## Zr₂CoCu (Pm)
GGA-PBEsol results
transverse wave speed c_T in a polycrystalline solid: 1.884 km/s
θ_D^el: 250.5 K

## TaIrO4 (P21/c)
r2SCAN+D3(BJ)-ATM results
formation energy per atom: -1.96 eV/atom

## Pb₇S₄Se₃ (R3m)
GGA-PBE results
remark: doubtful
hole effective mass (harmonic mean over directions): 0.142 m_e

## InGa₂AlP₄ (Cm)
PET-MAD-S 1.6 (machine-learned potential) results
mean atomic volume: 21.6 Å³ per atom

## Ru (Fm-3m)
GGA-PBE results
c44: 238.1 GPa
Hill-averaged Poisson ratio: 0.256
longitudinal wave speed c_L in a polycrystal: 6.750 km/s
transverse wave speed c_T in a polycrystalline solid: 3.867 km/s
θ_D^el: 531.0 K
experimental value: Ru (P63/mmc): longitudinal speed of sound = 6.78 km/s (single crystal, 295 K), Debye temperature = 600 K (0 K); Ru (hcp, P63/mmc): Poisson's ratio = 0.25 (298 K, annealed), transverse speed of sound = 3740 m/s

## Mn₂Ge₂Se₂TeS (Pm)
rVV10 results
remark: not the ground state
net spin moment: 1.22 μB/atom

## CoCuAl2 (P4/mmm), -0.75% uniaxial strain along [100]
GGA-PBE results
net spin moment: 0.12 μB/atom

## CaTi₂O₅ (Pmmn)
GGA-PBE results
maximum distance from Ti to its first-shell neighbors: 2.072 angstrom

## InGaSe₂, two-dimensional (2D) nanosheet
GLLB-SC results
calculated band gap: 2.58 eV

## rutile hafnium dioxide (P4₂/mnm), +1.6% (001) biaxial strain
GW (G0W0 from PBE) results
calculated band gap: 5.65 eV
experimental value: unstrained HfO2 (monoclinic, P21/c): band gap = 5.7 eV

## 2H-tin(IV) sulfide (P3̄m1), biaxially strained by -2.4% in the (0001) plane, cell otherwise fixed
HSE06 hybrid DFT results
calculated smallest direct gap: 2.715 eV
experimental value: unstrained SnS2 (CdI2 type (C6), P-3m1): smallest direct gap = 2.88 eV (direct transition, optical absorption)

## In2SeS (P-6m2)
r2SCAN+D4 results
electron effective mass: 0.16 m_e

## NiPt (Pm3̄m)
GGA-PBEsol results
electronic density of states near the Fermi level (within about 0.2 eV): 1.674 states/eV per atom
Fermi-surface average of v_F: 3.181 10⁵ m/s

## tungsten mononitride (P6₃mc)
PET-OMat-S (machine-learned potential) results
mean atomic volume: 11.9 Å³ per atom
experimental value: WN (P-6m2): volume = 10.23 Å³/atom (diffraction)

## Cs₆OCl₄ (R3̄c), -2% (0001) biaxial strain
GGA-PBE results
mean atomic volume: 39.6 Å³ per atom
experimental value: unstrained Cs6OCl4 (R-3c): volume = 38.18 Å³/atom (diffraction)

## Hg₅S₄Se (Imm2)
Stillinger-Weber (force field) results
polycrystalline shear modulus in the Voigt-Reuss-Hill approximation: 22.99 GPa
Hill-averaged Young's modulus: 61.69 GPa
Hill-averaged Poisson ratio: 0.341
longitudinal wave speed c_L in a polycrystal: 3.493 km/s
transverse wave speed c_T in a polycrystalline solid: 1.714 km/s
θ_D^el: 194.3 K

## barium zinc fluoride (R3̄m), at 15 gigapascals
PBE+D3(BJ) results
mean atomic volume: 12.5 Å³ per atom
experimental value: BaZnF4 (Cmc21) at ambient pressure: volume = 14.81 Å³/atom (100 K, diffraction)

## Sc₅In₂N₇ (I4/mmm), under uniaxial strain of +1.5% in the [001] direction
DFT-LDA results
remark: doubtful: the gap is so narrow that the bands may be crossed or inverted
calculated band gap: 0.14 eV

## CaMgCo₂Al₈ (Cmmm)
PET-OMat-S (machine-learned potential) results
polycrystalline shear modulus in the Voigt-Reuss-Hill approximation: 37.48 GPa
Hill-averaged Young's modulus: 94.21 GPa

## Mn₂SiGe (P2₁)
GGA-PBE results
cell parameter a: 4.610 angstrom
unit-cell edge length b: 4.608 angstrom
c lattice constant: 4.614 angstrom
volumetric mass density: 7.137 g/cm3
average nearest-neighbor distance: 2.327 angstrom
interaxial angle β in the conventional cell: 90.77 degrees

## InAl₂As₂Sb (Cm)
WC results
electron effective mass: 0.05 m_e

## LiNd2AgP4 (P-4m2), on the lattice of LiNd2AgAs4
GGA-PBE results
remark: doubtful
electronic density of states near the Fermi level (within about 0.2 eV): 0.709 states/eV per atom
spin polarization around the Fermi energy: 57.30 %

## YInGeSiO7 (P1), -1% biaxial strain in the (001) plane
HSE06@PBE results
calculated smallest direct gap: 4.891 eV

## cubic BZO (Pm3̄m)
r2SCAN meta-GGA results
remark: doubtful: two programs disagree under PBEsol
c11: 321.4 GPa
Hill-averaged Poisson ratio: 0.244
longitudinal wave speed c_L in a polycrystal: 6.953 km/s
experimental value: Poisson's ratio = 0.237 (polycrystal, 96% dense, 298 K)

## ScGa2AlS6 (R3)
MACE-MPA-0 (machine-learned potential) results
polycrystalline shear modulus in the Voigt-Reuss-Hill approximation: 18.53 GPa
Hill-averaged Young's modulus: 50.87 GPa
c11: 120.8 GPa
c12: 71.77 GPa
c13: 33.46 GPa
c33: 96.02 GPa

## ZnCoF₄ (Cmmm)
GGA-PBEsol results
wavenumber of the lowest-lying optical phonon at the Brillouin zone centre (negative if imaginary): 66.54 cm⁻¹

## Zn₈S₇Se (P3m1)
MACE-MPA-0 (machine-learned potential) results
mean atomic volume: 20.6 Å³ per atom

## In₇AlN₈ (Cm)
HSE06 hybrid DFT results
calculated smallest direct gap: 1.114 eV

## TaSi₃C₄ (P3m1)
GGA-PBE results
electronic density of states near the Fermi level (within about 0.2 eV): 0.300 states/eV per atom

## CeIrSi₃ (I4mm)
GGA-PBE results
formation energy per atom: -0.83 eV/atom

## Re₂AgIn (P4/mmm)
r2SCAN meta-GGA results
volumetric mass density: 14.91 g/cm3
average nearest-neighbor distance: 2.736 angstrom
cell parameter a: 2.736 angstrom
c lattice constant: 8.853 angstrom
mean In-site bond distance (CN = 8): 2.850 angstrom

## In₈Te₃Se₃S₂ (P3m1)
r2SCAN+D4 results
remark: doubtful: it includes the strain energy of another functional's geometry
formation energy per atom: -0.57 eV/atom